Computed values

compound & symmetry & case & method & remark & work function [eV] & experimental value \\
\hline
tetragonal In₂AlP₂Sb(100) slab & I4mm & slab thickness = 7.4 Å & rev-vdW-DF2 & - & 5.07 & - \\
CoAgAl₂ & - & film with its surfaces parallel to the (110) planes, roughly 8 angstroms thick, using the ordered phase's crystallographic axes & GGA-PBEsol & - & 4.79 & - \\
Th₂Al & - & film with its surfaces parallel to the (101) planes, about 9 Å thick, with gold in place of the outermost aluminum & GGA-PBEsol & - & 3.34 & - \\
monoclinic ordered Hf₀.₅Zr₀.₅SeTe & P2/m & atomically thin sheet, 2-layer slab & rev-vdW-DF2 & doubtful & 4.84 & - \\
orthorhombic In (indium) & Cmce & (001) face, slab thickness = 12.6 Å & PBE+D3(BJ) & - & 3.93 & In (I4/mmm): work function = 4.12 eV \\
monoclinic ordered Zr₀.₅Ti₀.₅Si(010) slab & P2₁/m & slab thickness = 3.7 Å & GGA-PBEsol & - & 4.06 & - \\
monoclinic ordered Sn₀.₅Ge₀.₅Se₂ & P2/m & atomically thin sheet, 3-layer slab & PBE+D3(BJ) & doubtful & 5.67 & - \\
Cd & - & (001) film, about 11 Å thick, with Mn for the outermost Cd & vdW-DF2 & - & 3.50 & - \\
orthorhombic FeCoNi₂B₂(110) slab & Fmm2 & slab thickness = 7.3 Å & GGA-PBE & - & 4.58 & - \\
monoclinic MnFe₂CoNi₂(001) slab & P2/m & slab thickness = 18.3 Å & GGA-PBE & - & 4.77 & - \\
trigonal TaWC(112̄0) slab & P3m1 & slab thickness = 4.6 Å & r²SCAN & - & 3.76 & - \\
fluorite-type cobalt disilicide(110) slab & Fm3̄m & slab thickness = 5.6 Å & GGA-PBE & - & 4.71 & CoSi2 (Fm-3m): work function = 4.4 eV \\